Calculated properties

compound; symmetry; system; functional; remark; result; measured
TaP; I41md; +1.6% uniaxial strain along [110], other dimensions held; HISS+SOC; -; calculated band gap 0.00 eV; unstrained TaP (I41md): band gap 0 eV (metallic, no gap)
tetragonal MoHf2Cd; No. 123; -; RPA@r2SCAN; -; energy of formation -0.09 eV per atom; -
orthorhombic C4H6S2; No. 43; -; r2SCAN+D3(BJ); -; mean electron mass 1.15 electron masses; -
triclinic C10H15N3O8; No. 1; -; HSE06+D3; -; longest distance from N to its first shell of neighbours 1.042 Å; -
N; P63/mmc; -; OFR2; -; calculated smallest direct gap 7.107 eV; N2 (Pa-3): optical gap 8.5 eV (film, 6 K, VUV absorption)
monoclinic TiZrHfS6; No. 8; -; rev-vdW-DF2; -; energy of formation -1.62 eV per atom; -
tetragonal SnMg2S4; No. 121; +3.6% biaxial strain in the (100) plane; SevenNet-0 (machine-learned potential); -; volume 26.4 Å³ per atom; -
orthorhombic Al3Co3NbTi; No. 25; -; PET-OMat-S (machine-learned potential); -; energy of formation -0.25 eV per atom; -
orthorhombic germanium phosphide (GeP); No. 36; -; rev-vdW-DF2; -; mean electron mass 0.32 electron masses; -
Ba3Ag3AuIn2; Cm; -0.5% biaxial strain in the (100) plane; r2SCAN; -; "density of states within about 0.2 eV of the Fermi level 0.642 states/eV per atom; energy relative to the unstrained cell 0.376 meV/atom; mean in-plane stress, positive in tension -0.304 GPa"; -
trigonal Ga3Co2; No. 164; +2% uniaxial strain along [0001]; MS2; -; density of states within about 0.2 eV of the Fermi level 0.830 states/eV per atom; -
Mn2Ag5Ga; P2/m; -; PBEsol; -; "density of states within about 0.4 eV of the Fermi level 0.548 states/eV per atom; largest spin moment on one atom 3.904 μB"; -
tetragonal ZrBa2GeO6; No. 123; P4/mmm order with 33% unlike pairs; HSE12; doubtful: it includes the strain energy of another functional's geometry; energy relative to the Fm-3m order 52.09 meV/atom; -
Y2Pb; P4/nmm; on the lattice of Y2Sb; r2SCAN; -; "elastic constant C33 159.1 GPa; elastic constant C44 38.57 GPa; Poisson's ratio (Hill average) 0.249; longitudinal speed of sound in a polycrystal 4.091 km/s; transverse speed of sound in a polycrystal 2.365 km/s; elastic Debye temperature 256.5 K"; -
monoclinic AgWSr2O6; No. 12; +1.2% uniaxial strain along [001]; r2SCAN; -; volume 13.9 Å³ per atom; -
KCo2Se2; I4/mmm; -; LDA; -; net moment 0.28 μB per atom; -
ilmenite cadmium metastannate; No. 148; -; DD-RSH-CAM; -; calculated smallest direct gap 3.705 eV; band gap 3.07 eV (ilmenite)
trigonal Sn2TiSc3N2; No. 156; -; vdW-DF-cx; doubtful: it includes the strain energy of another functional's geometry; energy of formation -1.40 eV per atom; -
orthorhombic tantalum disulfide (TaS2); No. 42; started as Fmm2; MN15-L; -; calculated band gap 0.00 eV; -
HfTa3C3Si; R3m; -; mBEEF; -; calculated band gap 0.00 eV; -
orthorhombic Ni5PtFe2; No. 65; -; PBEsol; -; "density of states within about 0.2 eV of the Fermi level 0.795 states/eV per atom; spin polarisation near the Fermi level -59.50 %; largest spin moment on one atom 2.897 μB"; -
Y2Mo2O7; Fd-3m; at 5 GPa; PBEsol+DMFT; -; calculated band gap 0.00 eV; -
triclinic C3H6N10O3; No. 1; at 6 GPa; PBEsol+D3(BJ); doubtful; mean electron mass 4.65 electron masses; -
tetragonal TaScBa2O6; No. 123; -1.5% uniaxial strain along [001]; PBEsol; -; "energy relative to the unstrained cell 2.650 meV/atom; uniaxial stress, positive in tension -3.939 GPa"; -